First-principles data

[GGA-PBEsol] orthorhombic HfGe₂ (hafnium digermanide) [Fddd, No. 70]: average volume per atom = 17 Å3/atom; vs lab value: HfGe2 (Cmcm): volume 18.03 Å³/atom (diffraction)
[r²SCAN] tetragonal LiNa₂OCl [P4/mmm, No. 123]: average volume per atom = 15 Å3/atom
[HSE] orthorhombic Ni₄TiZrSi₄ [Cmmm, No. 65]: average volume per atom = 13 Å3/atom
[optB88-vdW] orthorhombic CdTi₂N [Cmcm, No. 63]: average volume per atom = 14 Å3/atom
[BEEF-vdW] trigonal TaNbSi₂C₄ [P3m1, No. 156], -0.8% uniaxial strain along [11-20]: average volume per atom = 12 Å3/atom
[r²SCAN] orthorhombic RuZr₂Si₂ [Immm, No. 71], -0.5% uniaxial strain along [001]: average volume per atom = 17 Å3/atom
[r²SCAN] monoclinic Au₂AgKSe₂ [C2/m, No. 12]: average volume per atom = 29 Å3/atom
[GGA-PBEsol] cubic TaTlF₆ [Fm3̄m, No. 225]: average volume per atom = 26 Å3/atom